| Compound | Symmetry | System | Functional | Remark | Maximum zone-center phonon frequency (no LO-TO splitting) [1/cm] | experimental value |
|---|---|---|---|---|---|---|
| Cd2 Mg1 S1 Te2 | I-4m2 | - | PET-OMAD-S (machine-learned potential) | without LO-TO splitting | 280 | - |
| Cd6 Co2 Ni3 Rh1 | Immm | lattice parameters set to Co₂RhNi₃Zn₆ values | r²SCAN | without LO-TO splitting | 352 | - |
| Au1 Br3 Cl1 Rb2 | Amm2 | - | HSE | without LO-TO splitting | 234 | - |
| Cd2 S3 Te1 Zn2 | P3m1 | - | GGA-PBEsol | without LO-TO splitting | 320 | - |
| Hf1 Pb2 | P4/nmm | lattice parameters set to HfSb₂ values | HSE | without LO-TO splitting | 160 | - |
| rocksaline MgMoN₂ | - | pressurized to 3 GPa | r²SCAN | without LO-TO splitting | 804 | - |
| Sc5AlN6 | Cmmm | - | GGA-PBEsol | without LO-TO splitting | 628 | - |
| Ag1 Au2 In1 Pd1 | P3m1 | - | HSE | without LO-TO splitting | 167 | - |
| Co2 Ge2 Lu1 | I4/mmm | - | GGA-PBEsol | without LO-TO splitting | 320 | - |
| Hg2Br3I | Cm | at 2 GPa | BEEF-vdW | without LO-TO splitting | 213 | - |
| Mg1 Si1 Zn1 | P-62m | - | HSE | without LO-TO splitting | 267 | - |
| PbO2 | I4/m | - | CHGNet 0.3.0 (machine-learned potential) | without LO-TO splitting | 558 | PbO2 (P42/mnm): highest zone-centre phonon 653 cm⁻¹ (Raman) |